TaMnNi2 [I4/mmm] / BEEF-vdW / density of states within about 0.2 eV of the Fermi level 0.707 states/eV per atom / mean Fermi velocity 3.620 10⁵ m/s / spin polarisation near the Fermi level -44.04 % / largest spin moment on one atom 2.361 μB
K4IrS4 [C2/m] / MACE-MPA-0 (machine-learned potential) (remark: not the ground state) / bulk modulus 19 GPa
wurtzite ZnSe [P63mc], -3% uniaxial strain along [11-20] / PET-MAD-S 1.6 (machine-learned potential) / energy relative to the unstrained cell 5.413 meV/atom / uniaxial stress, positive in tension -2.535 GPa
K2CP2 [I4/mmm] / SevenNet-0 (machine-learned potential) / elastic constant C11 17.96 GPa / elastic constant C12 3.52 GPa / elastic constant C13 2.15 GPa / elastic constant C33 11.97 GPa / elastic constant C44 -0.30 GPa
CrVTiN3 [P3m1] / WC (remark: not the ground state) / calculated band gap 0.0 eV
Fe5Ge [P4/mmm] / MS1 / density of states within about 0.2 eV of the Fermi level 0.484 states/eV per atom / spin polarisation near the Fermi level -17.14 % / largest spin moment on one atom 2.627 μB
C20H14F4O4 [P-1], at 1 GPa / rVV10 / volume 9 Å³/atom [expt.: C20H14F4O4 (P-1) at ambient pressure: volume 10.13 Å³/atom (203 K, diffraction)]
VTe2 [R3m], at 1 GPa / PBEsol+DMFT / calculated band gap 0.0 eV